First-principles data

Zr₃TiO₈ (zirconium titanium oxide) (Amm2, #38) by PBE (remark: doubtful) => hole mass (harmonic mean over directions) 1.735 m_e
MgSiSb₂ (R3m, #160) by PBE => formation energy 0.07 eV per atom
Cd4SSe2Te (Pmm2), -2% uniaxial strain along [010] by HSE06 => calculated smallest direct gap 1.059 eV
NiAs-type titanium monosulfide, +0.75% isotropic strain within the (0001) plane by r2SCAN => volume 15.0 Å³ per atom [measured: unstrained TiS (P63/mmc): volume = 15.18 Å³/atom (diffraction)]
NaCl-type hafnium carbide by r2SCAN => volume 12.5 Å³ per atom
Ba2TiSnO6 (P4/mmm) by LAK (remark: doubtful) => hole mass (harmonic mean over directions) 1.191 m_e
In₂GaP₃ (indium gallium phosphide) (Imm2, #44) by PBE => mean electron effective mass 0.08 electron masses
CuLuNI (P3m1, #156) by PBEsol => lowest optical phonon at the zone centre (negative if imaginary) 49.14 cm⁻¹
alpha-Ga4GeO8 (C2/m), at 3 GPa by PBE => longest distance from Ga to its first shell of neighbours 2.096 Å, change in volume -2.048 %
intermetallic CeCu₃GaAl (P2/m, #10), -1.2% isotropic strain within the (010) plane by LDA => energy relative to the unstrained cell 3.204 meV/atom, mean in-plane stress, positive in tension -2.878 GPa
Cd₃ZnO₄ (cadmium zinc oxide) (Pmm2, #25) by SevenNet-l3i5 (machine-learned potential) => formation energy -1.06 eV per atom
Cu₃Li₃NAs (Pmmm, #47) by PBE => density 3.054 g/cm³, mean distance to the nearest neighbour 2.070 Å, lattice constant a 4.324 Å, lattice constant b 4.618 Å, lattice constant c 8.181 Å, mean distance from the Li site to its 2 nearest neighbours 2.260 Å
Ti₂SnMoS₈ (titanium tin molybdenum sulfide) (P3m1, #156) by PBE+D3(BJ) => formation energy -0.90 eV per atom
MoCo (R-3m) by PBE (remark: not the ground state) => density of states within about 0.2 eV of the Fermi level 1.245 states/eV per atom, mean Fermi velocity 4.159 10⁵ m/s, spin polarisation near the Fermi level -8.33 %, largest spin moment on one atom 0.641 μB, Drude plasma energy (mean over directions) 7.325 eV, Drude plasma energy (in the basal plane) 7.727 eV
Cu₂InGaO₄ (copper indium gallium oxide) (C2/m, #12), +2% strain along [001], no Poisson relaxation by LDA => mean electron effective mass 0.46 electron masses
WC-type tantalum carbide by PBE => density of states within about 0.2 eV of the Fermi level 0.839 states/eV per atom, mean Fermi velocity 3.635 10⁵ m/s, energy relative to the P-62m structure -82.01 meV/atom
Ni3Zn2Al (P4/mmm) by r2SCAN => density of states within about 0.2 eV of the Fermi level 0.454 states/eV per atom
TaTi₂VSi₄ (tantalum titanium vanadium silicide) (Pmmm, #47) by PBE => density 6.259 g/cm³, mean distance to the nearest neighbour 2.550 Å, lattice constant a 3.527 Å, lattice constant b 4.428 Å, lattice constant c 7.475 Å, mean distance from the Ta site to its 12 nearest neighbours 2.791 Å
hcp Mg (P63/mmc) by PBE => density of states within about 0.2 eV of the Fermi level 0.410 states/eV per atom, Drude plasma energy (mean over directions) 7.697 eV, Drude plasma energy (in the basal plane) 7.554 eV, Drude plasma energy (along c) 7.976 eV, resistivity times mean free path, ρλ (mean over directions) 9.596 10⁻¹⁶ Ω m², resistivity times mean free path, ρλ (in the basal plane) 9.797 10⁻¹⁶ Ω m²
Ti4C3N (R-3m), -0.75% biaxial strain in the (0001) plane by PBE => lattice constant a 3.027 Å, lattice constant c 29.96 Å, density 5.059 g/cm³, mean distance to the nearest neighbour 2.131 Å, shortest distance from Ti to its first shell of neighbours 2.116 Å, longest distance from Ti to its first shell of neighbours 2.174 Å
beta-manganese dioxide (P4₂/mnm, #136), -1% isotropic strain within the (100) plane by PBE => calculated band gap 0.00 eV [measured: unstrained MnO2 (P42/mnm): band gap = 0.26 eV (powder)]
Cr₈AgO₁₃ (chromium silver oxide) (R3̄, #148) by PBE+U => volume 11.2 Å³ per atom
WMoS4 (P-6m2), -1.5% biaxial strain in the (0001) plane by PET-OMat-S+D3(BJ) (machine-learned potential) => energy relative to the unstrained cell 6.860 meV/atom, mean in-plane stress, positive in tension -4.284 GPa
LuNi2Si2 (I4/mmm), on the lattice of ScNi2Si2 by PBEsol => resistivity times mean free path, ρλ (along c) 6.590 10⁻¹⁶ Ω m²